orthorhombic tin monosulfide in No. 62 (-2.4% isotropic strain within the (010) plane) was studied in HSE06, where its calculated minimum direct band gap equals 1.532 eV. Experimentally, unstrained SnS (orthorhombic, Pnma) has a smallest direct gap of 1.3 eV (bulk).

CaB2S4 in No. 66 was studied in DD-RSH-CAM, where its calculated minimum direct band gap equals 3.916 eV.

4H-silicon carbide (-3.6% biaxial strain parallel to (0001), zero out-of-plane strain) was studied in r2SCAN, where its calculated minimum direct band gap equals 3.652 eV. Experiment gives unstrained SiC (cubic, F-43m) a smallest direct gap of 6.0 eV (300 K).

Within DSH, InGa3Te3Se in No. 156 is found to have a calculated minimum direct band gap of 1.562 eV.

beryllium selenide in No. 129 was studied in HSE06+D3, where its calculated minimum direct band gap equals 3.592 eV. When BeSe (zincblende, F-43m) is measured, the smallest direct gap is 5.5 eV (direct gap at zone centre).

SrAs2O6 in No. 162 was studied in HSE06@PBE, where its calculated minimum direct band gap equals 5.584 eV.

Within r2SCAN, Cd3HgZn2Te6 in No. 156 (under 1 GPa pressure) is found to have a calculated minimum direct band gap of 0.735 eV.

Within HSE06+D3(BJ), monoclinic arsenic triselenide (uniaxially strained by -3% along [001], zero transverse strain) is found to have a calculated minimum direct band gap of 1.910 eV, an energy difference ΔE with respect to the unstrained lattice of 7.786 meV/atom and a tension-positive uniaxial stress of -3.621 GPa. When unstrained As2Se3 (phase not stated) is measured, the smallest direct gap is 2.0 eV (single crystal, 300 K, optical absorption).

Within DD-r2SCANH, HfZrO4 in I-4m2 (+0.75% biaxial strain in the (001) plane) is found to have a calculated minimum direct band gap of 6.857 eV.

Zn4SSe2Te in I-42m was studied in PBEsol, where its calculated minimum direct band gap equals 1.296 eV.

LiCd2GaTe4 in No. 121 (under 1.5 GPa pressure) was studied in DD-RSH-CAM, where its calculated minimum direct band gap equals 2.480 eV.

Ca5MgSSe5 in No. 8 was studied in r2SCANh, where its calculated minimum direct band gap equals 3.862 eV.

Within N12, Cs2KNaOI2 in No. 71 is found to have a calculated minimum direct band gap of 1.626 eV.

LiAlSe2O8 in No. 12 was studied in PBEsol, where its calculated minimum direct band gap equals 3.190 eV.

Within evGW@r2SCAN, zirconium diselenide in No. 61 is found to have a calculated minimum direct band gap of 1.368 eV. In the lab, ZrSe2 (P-3m1) shows a smallest direct gap of 1.61 eV.

B2PAs in No. 115 was studied in SOGGA11, where its calculated minimum direct band gap equals 1.034 eV.

Within HSE06, yttrium bromide in No. 12 is found to have a calculated minimum direct band gap of 4.850 eV.

Within HSE06, SnSiO4 in No. 65 (-4.5% biaxial strain parallel to (001), zero out-of-plane strain) is found to have a calculated minimum direct band gap of 5.475 eV.

matlockite-type BaFI in No. 129 was studied in r2SCAN0, where its calculated minimum direct band gap equals 6.053 eV.

Within GW (G₀W₀@r2SCAN), KLiMg2Bi2 in No. 99 is found to have a calculated minimum direct band gap of 1.208 eV.

Within evGW0@PBEsol, Mg2SSe in No. 122 is found to have a calculated minimum direct band gap of 4.567 eV.

YTlSTe in No. 160 was studied in PBEsol, where its calculated minimum direct band gap equals 1.938 eV.

Within HSE06, In3Al2Sb5 in No. 119 is found to have a calculated minimum direct band gap of 0.956 eV.

Within LDA, InGa2Al2P5 in I-4m2 is found to have a calculated minimum direct band gap of 1.206 eV.

Na2CdS2 in P3m1 was studied in HSE06, where its calculated minimum direct band gap equals 2.029 eV.

silver iodide in No. 67 was studied in evGW0@r2SCAN, where its calculated minimum direct band gap equals 3.825 eV. When AgI (wurtzite, P63mc) is measured, the band gap is 2.8 eV (300 K).

Within HSE06, LiIrSe2 in No. 166 (+3% biaxial strain parallel to (11-20), zero out-of-plane strain) is found to have a calculated minimum direct band gap of 1.852 eV.

Within vdW-DF-cx, strontium telluride in No. 194 (ε_[11-20] = +1.2%, uniaxial) is found to have a calculated minimum direct band gap of 2.172 eV. Experiment gives unstrained SrTe (Fm-3m) a smallest direct gap of 3.6 eV (optical spectroscopy).

LuAgOS in Cmme (on the lattice of LuAuOS) was studied in HSE06, where its calculated minimum direct band gap equals 2.212 eV.

Within HSE06, SrPbF6 in Fm-3m is found to have a calculated minimum direct band gap of 6.103 eV.

Pb4CdSTe4 in R-3m (at 4 GPa) was studied in PBEsol, where its calculated minimum direct band gap equals 0.446 eV.

Within SCAN0, Li2AcGaSe3S in No. 8 is found to have a calculated minimum direct band gap of 3.901 eV.